Calculated properties

Compound	Symmetry	System	Theory	Remark	Result	measured
La2MgRu2	C2/c	(101) surface	DFT (r2SCAN)	-	vacuum work function 3.24 eV	-
Bi4P2Te3	P-3m1	(0001) surface	r2SCAN+rVV10	-	surface energy per unit area 0.16 J m⁻²	-
YSc15Mo8O48	Fmm2	-	r2SCANh	-	computed bandgap 2.93 eV	-
Pb3O4	P42/mbc	-	hybrid DFT (HSE06)	-	computed bandgap 2.17 eV	band gap 2.14 eV (red lead)
SrLaPt	Pmmn	hydrogen in an interstitial position	DFT (r2SCAN)	-	change in total magnetic moment of the cell on adding one H atom 0.00 Bohr magnetons	-
SnSb3(0001) surface	R-3m	slab: large	RPBE	-	RPBE-calculated hydrogen adsorption energy ΔE_H* 0.283 eV; ΔE_CO* (RPBE) -0.01 eV; RPBE adsorption energy of H relative to that of CO 0.29 eV	-
SmNiP(0001) surface	P63/mmc	NSP calculation	DFT (r2SCAN)	-	vacuum work function 2.40 eV	-
Dy2SnSe	I41/amd	-	DFT (r2SCAN)	-	G 42 GPa; elastic modulus (E) 104 GPa	-
Hf5Sb9	P4/n	-	DFT (r2SCAN)	-	mass per unit volume 9.76 g/cm3; formation energy ΔEcp relative to the most competing phases -6 meV atom⁻¹; crystal binding energy relative to isolated atoms 4.41 eV per atom; DOS at the Fermi level 0.36 per eV per atom	-
Tb4PdZn3	P4/mmm	-	DFT (r2SCAN)	4f moments left out	magnetization M 0.00 Bohr magnetons per atom	-
SbO(PO4)	C2/c	-	r2SCAN for the defects, against the other code's G0W0 band edges	-	p-type Fermi-level pinning energy relative to the G₀W₀ valence band maximum 1.99 eV; n-type pinning energy below the G0W0 conduction band minimum -0.54 eV	-
ZnGa2S4	P-42m	-	the study of doping limits (r2SCAN+rVV10, against HSE06's band edges)	-	n-type doping limit below the CBM 0.55 eV; p-type Fermi level limit above Ev 1.12 eV	-
K2TeBr2Cl4(213) surface	I4/m	-	r2SCAN+rVV10	-	surface energy per unit area 0.19 J m⁻²	-
ScRu2	P63/mmc	(10-10) surface	r2SCAN+rVV10	-	surface energy per unit area 2.63 J m⁻²	-
MoSi	P213	-	DFT (r2SCAN)	-	magnetization M 0.00 Bohr magnetons per atom	-
CdIn2Se2S2	F-43m	-	DFT (r2SCAN)	-	ΔEf -0.76 eV per atom	-
Ho6TlGa2(101) surface	Immm	-	DFT (r2SCAN)	-	vacuum work function 3.80 eV	-
Zr2CuSb3	P-4m2	-	DFT (r2SCAN)	-	mass per unit volume 7.63 g/cm3; formation energy ΔEcp relative to the most competing phases 65 meV atom⁻¹; crystal binding energy relative to isolated atoms 4.35 eV per atom; DOS at the Fermi level 0.45 per eV per atom	-
Zn26SnO27	F-43m	-	hybrid DFT (HSE06)	-	magnetization M 0.00 Bohr magnetons per atom	-
Cu2RhO5	C2/c	-	DFT (r2SCAN)	-	magnetization M 0.00 Bohr magnetons per atom	-
GdAg3	Pmmn	-	DFT (r2SCAN)	-	mass per unit volume 9.74 g/cm3; formation energy ΔEcp relative to the most competing phases 6 meV atom⁻¹; crystal binding energy relative to isolated atoms 3.36 eV per atom; DOS at the Fermi level 0.42 per eV per atom	-
ZrS	P4/nmm	-	DFT (r2SCAN)	-	surface energy of the most stable facet and termination 0.35 J m⁻²; Φ (lowest-energy face, lowest-energy termination) 3.34 eV	-
ordered CdTe0.25Se0.75	Pmm2	-	HSE06+D3	-	magnetization M 0.00 Bohr magnetons per atom	-
Sr3Ga4O9(100) surface	P-1	-	band alignment in G0W0 (on r2SCAN's bands)	-	G₀W₀ ionisation potential (IP) 7.08 eV; E_vac − E_CBM (G_0W_0) 1.53 eV	-
BeGeAsP	Cc	germanium-site ruthenium	the study of a defect (r2SCAN, against HSE06's band edges)	-	formation energy of the defect with the Fermi level at mid-gap, under growth conditions that favour it 1.80 eV	-
ordered In0.75Ga0.25Sb	P-43m	aluminum in an interstitial position	r2SCAN+rVV10, against HSE06's band edges	-	deepest defect level measured from the nearest band edge 0.01 eV	-
Y4Te3	Cmmm	-	r2SCAN, harmonic	-	lowest Γ-point optical phonon frequency (r2SCAN, negative if imaginary) -45 cm⁻¹; maximum Γ-point phonon frequency ω_max (r²SCAN, no non-analytic term correction) 206 cm⁻¹; ω_min at cell-doubling q-points (r2SCAN, negative if imaginary) -35 cm⁻¹; max. imag. phonon freq. (r2SCAN, listed as negative, 0 if none) -45 cm⁻¹; maximum phonon frequency (r2SCAN) 206 cm⁻¹	-
Ba3Nb2O7	I4/mmm	-	r2SCAN+rVV10	-	cell volume per atom 15.0 Å3/atom	-
GdInO3	Ibca	-	DFT (r2SCAN)	-	cell volume per atom 14.5 Å3/atom	GdInO3 (P63cm): volume 14.27 Å³/atom (273 K, diffraction)
Fe4CoAl5	P4/mmm	neutral iron vacancy defect	DFT (r2SCAN)	-	vacancy-induced change in total magnetic moment 2.2 Bohr magnetons	-
Bi4Te3Se3	R3m	interstitial H	a hydrogen-like model (on r2SCAN+rVV10's band mass)	a hydrogen-like estimate	deepest defect level measured from the nearest band edge 0.00 eV; donor energy level below the bottom of the conduction band 0.00 eV	-
NaBiSe2	R-3m	-	DFT (r2SCAN)	-	G 24 GPa; elastic modulus (E) 59 GPa	-